Simulation summary

When rhombohedral PbZnSeTe [R3m] is calculated with LDA, the formation energy is -0.28 eV/atom. We ran HSE06 on BaSrTi2O6 [Fm-3m] (+3% uniaxial strain along [111], other dimensions held) and found that its computed band gap Eg is 3.17 eV. In experiments on BaSrTi2O6 (alloy, Pm-3m), the band gap is 3.46 eV (film, optical absorption edge). We ran revTPSS on SrGeN2 [P4/nmm] and found that its computed band gap Eg is 0.00 eV. When orthorhombic Cr3Fe3Sn2 [Amm2] is calculated with SevenNet-l3i5 (machine-learned potential), the formation energy is 0.13 eV/atom. When hexagonal Ti3Co3Ge2Si [P-62m] ((0001) in-plane biaxial strain of +1%) is calculated with PBE, the atomic volume is 13.6 Å^3/atom. We ran PBEsol on orthorhombic TaNb2N3 [Amm2] and found that its atomic volume is 10.6 Å^3/atom. We ran HSE06 on In8P7As [Cm] and found that its computed smallest valence-to-conduction band gap at the same k-point is 1.260 eV. We ran PBEsol on tetragonal Ta3Zr2C5 [I4/mmm] and found that its formation energy is -0.77 eV/atom. When wurtzite AlAs [P6_3mc] is calculated with LAK, the atomic volume is 23.5 Å^3/atom. When AlAs (F-43m) is measured, the volume is 22.67 Å³/atom (diffraction). We ran PBE on rhombohedral CrFeO3 [R32] ((11-20) in-plane biaxial strain of +2.25%) and found that its atomic volume is 10.2 Å^3/atom. When cubic LaAlO3 [Pm-3m] (+3% biaxial strain in the (111) plane) is calculated with PBE+D3(BJ), the strain energy Es is 26.11 meV per atom and the average in-plane normal stress (+ tensile, − compressive) is 12.34 GPa. We ran MACE-MPA-0 (machine-learned potential) on tetragonal Fe2Co6NiSi3 [I4/mmm] and found that its GH is 72.39 GPa, its Young's modulus (Voigt–Reuss–Hill average) is 196.8 GPa, its stiffness matrix element C11 is 387.0 GPa, its stiffness matrix element C12 is 96.84 GPa, its stiffness matrix element C13 is 215.8 GPa and its stiffness matrix element C33 is 266.5 GPa. We ran SevenNet-l3i5 (machine-learned potential) on hexagonal Mg6BSi2 [P-62m] and found that its atomic volume is 18.0 Å^3/atom. We ran PBEsol on monoclinic GaAsP2Se6 [P2_1] and found that its me* is 0.62 m_0. When rhombohedral Mg6SnO7 [R-3m] is calculated with PBE (remark: doubtful: it includes the strain energy of another functional's geometry), the formation energy is -2.40 eV/atom. We ran PBE+D3(BJ) on rhombohedral BiSbSTe2 [R3m] and found that its lowest optical phonon frequency at Γ (imaginary shown as negative) is 42.88 cm-1.